| crystal | space group | system | functional | remark | result | lab value |
|---|---|---|---|---|---|---|
| InGaSSe | Cm | - | LDA | - | CBM effective mass 0.20 m_e | - |
| Li7TaO6 | R3 | -1% uniaxial strain along [0001] | HSE06@PBE | - | calculated band gap 6.5 eV | - |
| Hf2Al3C4 | P63/mmc | - | PBE | - | electronic DOS in a window of about ±0.4 eV centered on the Fermi energy 0.100 states/eV per atom | - |
| B5N8Sb3 | P3m1 | with the lattice vectors of Al3B5N8 | PBE+D3(BJ) | - | electronic DOS in a window of about ±0.4 eV centered on the Fermi energy 0.114 states/eV per atom | - |
| ordered Al0.2Sc0.8N | I4/m | - | PET-OMat-S (machine-learned potential) | - | heat of formation -1.8 eV per atom | - |
| chalcopyrite CuGaTe2 | I-42d | ε_biax = +1.6% in the (001) plane, all other strains zero | PW91 | - | strain energy 5.215 meV per atom; mean biaxial stress (tension positive) 1.686 GPa | - |
| ordered Sc0.5In0.5N | P4/mmm | +2.4% axial strain in the [110] direction | LDA | without LO-TO splitting | highest optical phonon frequency at Γ 535 cm-1 | - |
| F4KY | R-3m | - | PBEsol | without LO-TO splitting | highest optical phonon frequency at Γ 450 cm-1 | - |
| C2NbSi | P6_3mc | - | MACE-MPA-0 (machine-learned potential) | without LO-TO splitting | highest optical phonon frequency at Γ 591 cm-1 | - |
| Al2LaO6Y | R32 | +2.4% biaxial strain parallel to (0001) | WC | - | calculated band gap 4.5 eV | - |
| La4Mn3RuSi4 | Pmm2 | - | MACE-MPA-0 (machine-learned potential) | without LO-TO splitting | highest optical phonon frequency at Γ 289 cm-1 | - |
| TaAs | P63mc | - | PBEsol | - | atomic volume 18 A^3/atom | - |
| AlGa2N3 | Immm | uniaxial [001] strain of +1%, laterally clamped | HSE06@PBE | - | calculated band gap 2.4 eV | AlGa2N3 (alloy, P63mc): band gap 4.09 eV (film, photoluminescence peak) |
| CrO4Ta | Cmmm | - | RPBE | - | electronic DOS in a window of about ±0.2 eV centered on the Fermi energy 0.062 states/eV per atom; DOS spin polarization near EF 99.99 %; largest local magnetic moment (spin contribution) 2.787 μ_B | - |
| Be3MgO4 | I-42m | -1% biaxial strain in the (100) plane | PBE0 | - | calculated direct gap Eg,dir 8.518 eV | - |
| Li2PbSn | P4/mmm | -1.5% axial strain in the [110] direction | vdW-DF-cx | - | lowest q = 0 optical phonon frequency ν_opt (minus sign if imaginary) 35.47 cm-1 | - |
| AuCl6Na2Y | Fm-3m | external pressure of 2 GPa | PET-OMat-S (machine-learned potential) | - | atomic volume 28 A^3/atom | - |
| RuCo4Si10 | I4/mmm | +1% biaxial strain in the (001) plane | PBE | - | electronic DOS in a window of about ±0.4 eV centered on the Fermi energy 0.409 states/eV per atom; strain energy 1.244 meV per atom; mean biaxial stress (tension positive) 1.496 GPa | - |
| HfSiO4 | Cmmm | on the lattice of GeSiO4 | GW (G₀W₀@PBE) | - | calculated direct gap Eg,dir 3.953 eV | - |
| S3Sb2 | Pnma | - | PBE0 | - | calculated band gap 2.5 eV | band gap 1.7 eV (0 K) |
| F2GeO4V2 | Pnma | -2% biaxial strain parallel to (100) | PET-OMat-S (machine-learned potential) | - | strain energy 4.562 meV per atom; mean biaxial stress (tension positive) -3.157 GPa | - |
| ordered In0.5Ga0.5P | P3m1 | +4.5% biaxial strain parallel to (0001) | PET-OMat-S+D3(BJ) (machine-learned potential) | - | strain energy 40.59 meV per atom; mean biaxial stress (tension positive) 5.857 GPa | - |
| MoSi2-type AlAu2 | I4/mmm | -1% axial strain in the [001] direction | EAM (force field) | - | strain energy 0.212 meV per atom; tension-positive uniaxial stress -0.423 GPa | - |
| NbMoSe3S | P3m1 | +3% biaxial strain in the (0001) plane, other dimensions held | PBEsol | doubtful: it includes the strain energy of another functional's geometry | strain energy 25.12 meV per atom | - |
| MgO6Zn5 | Cm | - | PBE+D3 | - | CBM effective mass 0.20 m_e | - |
| AsNb | P-6m2 | - | PBE | - | calculated band gap 0.0 eV | AsNb (I41md): band gap 0 eV (metallic, no gap) |
| CuZr | Cm | - | PBEsol | - | electronic DOS in a window of about ±0.2 eV centered on the Fermi energy 0.991 states/eV per atom | - |
| Ru2TaTi | Fm-3m | external pressure of 12 GPa | PBE | - | mean Fermi velocity ⟨vF⟩ 3.658 10⁵ m/s | - |
| I4MnPb | R-3m | - | LDA | without LO-TO splitting | highest optical phonon frequency at Γ 180 cm-1 | - |
| Au6HfIn6Zr3 | I-42m | - | PET-OMat-S (machine-learned potential) | - | atomic volume 20 A^3/atom | - |
| Ca3MnReSe7 | I4mm | - | PBE | - | net magnetization 0.4 μB/atom | - |
| ZrNb5N6 | P-6m2 | - | optB88-vdW | - | electronic DOS in a window of about ±0.4 eV centered on the Fermi energy 0.250 states/eV per atom | - |